Computed values

Compound & Space group & Case & experimental value & Theory & Result \\
\hline
rutile TiO2 & P42/mnm & at 4.5 GPa & TiO2 (rutile type, P42/mnm) at ambient pressure: a = 4.6, c = 2.94 Å; TiO2 (rutile, P42/mnm) at ambient pressure: density 4.17 g/cm³ (given as specific gravity) & PBE & length of lattice vector a 4.608 Å; cell length c 2.959 Å; crystal density 4.221 g cm⁻³; average nearest-neighbor distance 1.954 Å \\
Ga$_{2}$ScYN$_{4}$ & No. 8 & at 9 GPa & - & PBE & length of lattice vector a 10.39 Å; unit-cell parameter b 3.120 Å; cell length c 5.560 Å; crystal density 6.114 g cm⁻³; average nearest-neighbor distance 2.107 Å; minimum first-shell distance around N 2.017 Å \\
triclinic Y2Ga2AlInN6 & P1, #1 & +1.5% [001] uniaxial strain & - & LDA & length of lattice vector a 5.209 Å; unit-cell parameter b 5.913 Å; cell length c 6.023 Å; crystal density 5.630 g cm⁻³; average nearest-neighbor distance 1.977 Å; minimum first-shell distance around Y 2.214 Å \\
Mo$_{4}$S$_{3}$Te$_{5}$ & No. 8 & -1.5% uniaxial strain parallel to [100] & - & r²SCAN+rVV10 & length of lattice vector a 27.54 Å; unit-cell parameter b 3.399 Å; cell length c 5.877 Å; crystal density 6.894 g cm⁻³; average nearest-neighbor distance 2.590 Å; minimum first-shell distance around Mo 2.422 Å \\
hafnium(III) nitride & No. 194 & +1.2% uniaxial strain parallel to [0001] & unstrained HfN (Fm-3m): density 14 g/cm³ & PBEsol & length of lattice vector a 3.113 Å; cell length c 5.444 Å; crystal density 14.00 g cm⁻³; average nearest-neighbor distance 2.254 Å; minimum first-shell distance around Hf 2.254 Å; longest Hf–neighbour distance in the first coordination sphere 2.254 Å \\
AlIn5As6 & Cm & -3% uniaxial strain along [010] & - & PBEsol & length of lattice vector a 7.440 Å; unit-cell parameter b 12.36 Å; cell length c 7.441 Å; crystal density 5.432 g cm⁻³; average nearest-neighbor distance 2.546 Å; minimum first-shell distance around As 2.458 Å \\
VFePt$_{2}$O$_{6}$ & No. 15 & - & - & PBE+U & length of lattice vector a 9.830 Å; unit-cell parameter b 9.644 Å; cell length c 4.877 Å; β (conventional cell) 91.80 deg \\
AlB2N3 & P3m1 & - & - & PBE+D3(BJ) & length of lattice vector a 2.692 Å; cell length c 19.50 Å; crystal density 2.459 g cm⁻³; average nearest-neighbor distance 1.593 Å \\
ZrHfSr$_{2}$O$_{6}$ & No. 124 & +1.5% (001) biaxial strain & - & PBE & length of lattice vector a 5.886 Å; cell length c 8.311 Å; crystal density 6.239 g cm⁻³; average nearest-neighbor distance 2.209 Å; minimum first-shell distance around Zr 2.078 Å; longest Zr–neighbour distance in the first coordination sphere 2.132 Å \\
Ca$_{2}$Mg$_{4}$AsBi$_{3}$ & No. 8 & -2.4% uniaxial strain parallel to [001] & - & PBE & length of lattice vector a 17.21 Å; unit-cell parameter b 4.723 Å; cell length c 7.922 Å; crystal density 5.113 g cm⁻³; average nearest-neighbor distance 2.880 Å; minimum first-shell distance around As 2.685 Å \\
CoAuCuIn & F-43m & - & - & LDA & length of lattice vector a 6.066 Å; crystal density 12.93 g cm⁻³; average nearest-neighbor distance 2.626 Å; minimum first-shell distance around In 2.626 Å; longest In–neighbour distance in the first coordination sphere 2.626 Å \\
Fe$_{2}$NbTi$_{3}$B & No. 227 & - & - & PBE & length of lattice vector a 11.60 Å \\
Bi$_{3}$Ba$_{4}$ & No. 220 & - & a = 10.55 Å (single crystal, single-crystal X-ray diffraction) & r2SCAN & length of lattice vector a 10.67 Å; crystal density 6.433 g cm⁻³; average nearest-neighbor distance 3.572 Å \\
Zn$_{3}$CdS$_{3}$Se & No. 6 & +1.5% (001) biaxial strain & - & PBEsol & length of lattice vector a 6.533 Å; unit-cell parameter b 3.962 Å; cell length c 6.699 Å; crystal density 4.633 g cm⁻³; average nearest-neighbor distance 2.367 Å; minimum first-shell distance around Zn 2.308 Å \\
Sn$_{3}$GeSi$_{2}$N$_{8}$ & No. 6 & +1% (001) biaxial strain & - & PBEsol & length of lattice vector a 8.212 Å; unit-cell parameter b 3.203 Å; cell length c 8.230 Å; crystal density 5.206 g cm⁻³; average nearest-neighbor distance 1.846 Å; minimum first-shell distance around Sn 1.980 Å \\
Al$_{2}$CuCo & No. 123 & at 2 GPa & - & PBE & length of lattice vector a 2.882 Å; cell length c 5.938 Å; crystal density 5.942 g cm⁻³; average nearest-neighbor distance 2.495 Å; minimum first-shell distance around Co 2.467 Å; longest Co–neighbour distance in the first coordination sphere 2.467 Å \\
Pb$_{2}$Cs$_{2}$Cl$_{3}$I$_{3}$ & No. 25 & - & - & PBE & length of lattice vector a 6.054 Å; unit-cell parameter b 8.558 Å; cell length c 8.718 Å; crystal density 4.291 g cm⁻³; average nearest-neighbor distance 3.126 Å; minimum first-shell distance around I 3.096 Å \\
ZnMgF$_{4}$ & No. 65 & -1.5% (001) biaxial strain & - & LDA & length of lattice vector a 6.385 Å; unit-cell parameter b 6.415 Å; cell length c 3.095 Å; crystal density 4.341 g cm⁻³; average nearest-neighbor distance 1.943 Å; minimum first-shell distance around Mg 1.925 Å \\
WMo6 & Fmmm & +1.5% biaxial strain in the (001) plane & - & PBEsol & length of lattice vector a 3.179 Å; unit-cell parameter b 4.499 Å; cell length c 30.65 Å; crystal density 11.51 g cm⁻³; average nearest-neighbor distance 2.703 Å; minimum first-shell distance around Mo 2.700 Å \\
InAlPAs & R3m & - & - & PBEsol & length of lattice vector a 4.074 Å; cell length c 20.09 Å; crystal density 4.271 g cm⁻³; average nearest-neighbor distance 2.472 Å \\
AgBaAs & No. 194 & -1.5% uniaxial strain parallel to [0001] & unstrained AgBaAs (P63/mmc): a = 4.607, c = 8.915 Å (powder XRD) & PBE & length of lattice vector a 4.673 Å; cell length c 8.958 Å; crystal density 6.277 g cm⁻³; average nearest-neighbor distance 2.967 Å; minimum first-shell distance around As 2.698 Å; longest As–neighbour distance in the first coordination sphere 2.698 Å \\
SrC$_{2}$N$_{2}$S$_{2}$ & No. 15 & -2.4% uniaxial strain parallel to [010] & SrC2N2S2 (C2/c): a = 9.855, b = 6.629, c = 8.196 Å (diffraction, on the paper's own axes) & PBEsol & length of lattice vector a 10.07 Å; unit-cell parameter b 6.362 Å; cell length c 8.063 Å; crystal density 2.622 g cm⁻³; average nearest-neighbor distance 1.520 Å; minimum first-shell distance around C 1.188 Å \\
lead zirconate titanate 50/50 & No. 99 & - & - & PBEsol & length of lattice vector a 5.628 Å; cell length c 4.273 Å; crystal density 7.967 g cm⁻³; average nearest-neighbor distance 2.035 Å \\
rhombohedral indium gallium aluminum oxide In2GaAlO6 & R3, No. 146 & +1.5% [11-20] uniaxial strain & - & PBEsol & length of lattice vector a 5.207 Å; cell length c 13.54 Å; crystal density 6.550 g cm⁻³; average nearest-neighbor distance 1.960 Å; minimum first-shell distance around O 1.890 Å; longest O–neighbour distance in the first coordination sphere 2.287 Å \\
Cu$_{7}$Ag$_{2}$NiPt$_{2}$ & No. 25 & - & - & LDA & length of lattice vector a 3.647 Å; unit-cell parameter b 3.686 Å; cell length c 11.06 Å; crystal density 12.39 g cm⁻³; average nearest-neighbor distance 2.555 Å \\
Zn$_{8}$CdMgSe$_{10}$ & No. 156 & - & - & r2SCAN & length of lattice vector a 4.047 Å; cell length c 33.37 Å; crystal density 5.085 g cm⁻³; average nearest-neighbor distance 2.468 Å; minimum first-shell distance around Se 2.446 Å; longest Se–neighbour distance in the first coordination sphere 2.644 Å \\
Mo$_{3}$WS$_{5}$Se$_{3}$ & No. 8 & +1.5% (100) biaxial strain & - & PBE+D3(BJ) & length of lattice vector a 25.20 Å; unit-cell parameter b 3.246 Å; cell length c 5.618 Å; crystal density 6.441 g cm⁻³; average nearest-neighbor distance 2.442 Å; minimum first-shell distance around S 2.406 Å \\
Mo$_{4}$VSi$_{10}$ & No. 139 & at 2.5 GPa & - & PBEsol & length of lattice vector a 3.160 Å; cell length c 38.93 Å; crystal density 6.115 g cm⁻³; average nearest-neighbor distance 2.556 Å; minimum first-shell distance around V 2.542 Å; longest V–neighbour distance in the first coordination sphere 2.552 Å \\
AlGaP$_{2}$ & No. 115 & - & - & PBE & length of lattice vector a 3.896 Å; cell length c 5.503 Å; crystal density 3.153 g cm⁻³; average nearest-neighbor distance 2.383 Å; minimum first-shell distance around Ga 2.389 Å; longest Ga–neighbour distance in the first coordination sphere 2.389 Å \\
Al$_{3}$AsSb$_{2}$ & No. 156 & - & - & PBE & length of lattice vector a 4.278 Å; cell length c 21.16 Å; crystal density 3.955 g cm⁻³; average nearest-neighbor distance 2.590 Å; minimum first-shell distance around As 2.500 Å; longest As–neighbour distance in the first coordination sphere 2.578 Å \\
Zn$_{2}$CuTe$_{3}$ & No. 156 & at 2 GPa & - & PBE & length of lattice vector a 4.235 Å; cell length c 10.40 Å; crystal density 5.934 g cm⁻³; average nearest-neighbor distance 2.586 Å \\
Mn$_{3}$CoO$_{7}$ & No. 148 & - & - & PBE+U & length of lattice vector a 7.675 Å; cell length c 14.49 Å \\